First-principles data

At the HSE06 level, trigonal Cd₂ZnS₂Te (P3m1) shows a theoretical band gap of 0.55 eV. According to LDA, orthorhombic AuCd (Pnma) has a theoretical band gap of 0.00 eV. According to HSE06, orthorhombic Ba₄BiAsO₈ (Cmmm) (uniaxial strain ∥ [100]: +1.5%) has a theoretical band gap of 2.58 eV. At the evGW0@r2SCAN level, monoclinic CaC₂N₂Se₂ (C2/c) shows a theoretical band gap of 5.60 eV. According to r²SCAN, tetragonal TiCoPtGa (I-4m2) (at 2 gigapascals) has a theoretical band gap of 0.00 eV. According to PBEsol, triclinic Y₂W₂O₉ (P-1) (lattice fixed to that of La₂W₂O₉) has a theoretical band gap of 2.97 eV. According to HSE06, hexagonal LuAuGe (P6₃mc) has a theoretical band gap of 0.00 eV. According to LDA, rhombohedral Nb₆CN₅ (R32) has a theoretical band gap of 0.00 eV. According to rev-vdW-DF2, trigonal HfTaNbC₃ (P3m1) (+1.2% (11-20) biaxial strain) has a theoretical band gap of 0.00 eV. At the HSE06 level, hexagonal LiO (P-6m2) (at 12 gigapascals) shows a theoretical band gap of 3.76 eV. Experiment gives LiO (P63/mmc) at ambient pressure an optical gap of 3.0 eV (powder, 295 K, UV/Vis diffuse reflectance). At the r²SCAN level, tetragonal SrNiSi (P4/nmm) (-1% (001) biaxial strain) shows a theoretical band gap of 0.00 eV. At the LDA level, rhombohedral Ge₄SSeTe₂ (R3m) (at 3 gigapascals) shows a theoretical band gap of 0.33 eV. According to PBEsol+SOC, ZrTiV2O8 (P1) has a theoretical band gap of 0.00 eV. According to HSEsol, wurtsalt ZnZrN₂ has a theoretical band gap of 3.15 eV. At the optB88-vdW level, orthorhombic Zr₃NiO (Cmcm) (+1.5% (010) biaxial strain) shows a theoretical band gap of 0.00 eV. At the HISS level, cubic ZrO2 (Fm-3m) shows a theoretical band gap of 5.95 eV. In experiments on it, the band gap is 5.8 eV (cubic fluorite, indirect). At the r2SCAN+rVV10 level, Co5Al4Ge (P4/mmm) shows a theoretical band gap of 0.00 eV. At the PBEsol level, orthorhombic Nb₂Co₃Al (Cmmm) shows a theoretical band gap of 0.00 eV. According to HSE06+D3(BJ), rhombohedral Hf₂SnSe₆ (R-3) has a theoretical band gap of 0.53 eV. At the DD-PBE0 level, tetragonal BeZn₃O₄ (I-42m) (at 2.5 gigapascals) shows a theoretical band gap of 4.21 eV. At the optB86b-vdW level, monoclinic ZnSeF (C2) (+0.8% (001) biaxial strain) shows a theoretical band gap of 1.70 eV. At the OFR2 level, rhombohedral TaW₄ (R-3m) (+1% (11-20) biaxial strain) shows a theoretical band gap of 0.00 eV. At the r2SCANh level, fergusonite LaNbO₄ (C2/c) (+1% (010) biaxial strain) shows a theoretical band gap of 5.13 eV. In experiments on LaNbO4 (C2/c), the optical gap is 4.35 eV (from a fit that allows for excitons, at an unstated temperature, by diffuse reflectance, on a powder). According to HSE06+D3(BJ), TaOBr2I (C2/m) has a theoretical band gap of 2.16 eV. At the CAM-B3LYP level, Cd3Mg3Se5Te (P3m1) shows a theoretical band gap of 4.39 eV. According to r²SCAN, tetragonal CuIn₄AlS₈ (P-42m) has a theoretical band gap of 0.88 eV. At the DD-RSH-CAM+SOC level, SnHf3O8 (Immm) shows a theoretical band gap of 5.87 eV. According to LDA, monoclinic BaBi₂O₄ (C2/m) (-1.2% (100) biaxial strain) has a theoretical band gap of 2.18 eV. At the PBEsol level, monoclinic GeO₂ (C2/c) shows a theoretical band gap of 3.07 eV. In experiments on GeO2 (rutile, P42/mnm), the band gap is 4.68 eV. At the HSEsol level, tetragonal Au₂Al (I4/mcm) shows a theoretical band gap of 0.00 eV. As measured, Au2Al (phase not stated) has a band gap of 0 eV (metallic, no gap). According to DD-RSH-CAM, tetragonal ordered Mg₀.₅Zn₀.₅Te (P-4m2) (-1.5% (001) biaxial strain) has a theoretical band gap of 3.03 eV. According to HSEsol, Sr2PtZn (R3m) has a theoretical band gap of 0.00 eV.